First-principles data

| Formula | Space group | System | Functional | Result | lab value |
|---|---|---|---|---|---|
| NaInRe₂O₈ | I4̄ | - | GGA-PBEsol | shear modulus (Hill average) 5.47 GPa; Young's modulus (Hill average) 15.18 GPa; elastic constant C11 35.23 GPa; elastic constant C12 15.29 GPa; elastic constant C13 16.35 GPa | - |
| Ni₂Ge | P6₃/mmc | ε_[0001] = +1%, uniaxial | GGA-PBEsol | volume 12 Å³/atom | - |
| NaBr | Pm-3m | - | r2SCAN meta-GGA | volume 25 Å³/atom | NaBr (Fm-3m): volume 26.65 Å³/atom (305 K, diffraction) |
| MoN | P63/mmc | -1.6% biaxial strain in the (0001) plane | PET-OMAD-S (machine-learned potential) | volume 10 Å³/atom | unstrained MoN (P63mc): volume 10.01 Å³/atom (diffraction) |
| Pb7Sn | P3m1 | - | GGA-PBEsol | lowest optical phonon at the zone centre (negative if imaginary) 10.38 cm⁻¹ | - |
| ordered WSe₀.₂₅S₁.₇₅ | Cm | (100)-plane biaxial strain: -0.8% | GFN1-xTB (tight binding) | calculated band gap 1.7 eV | - |
| Fe₃PdPtNi | P3m1 | - | EAM (force field) | shear modulus (Hill average) 63.09 GPa; Young's modulus (Hill average) 171.4 GPa; elastic constant C11 318.2 GPa; elastic constant C12 155.9 GPa; elastic constant C13 134.0 GPa; elastic constant C33 327.9 GPa | - |
| Co₂Cu₃Al₅ | P4/mmm | - | r2SCAN meta-GGA | volume 12 Å³/atom | - |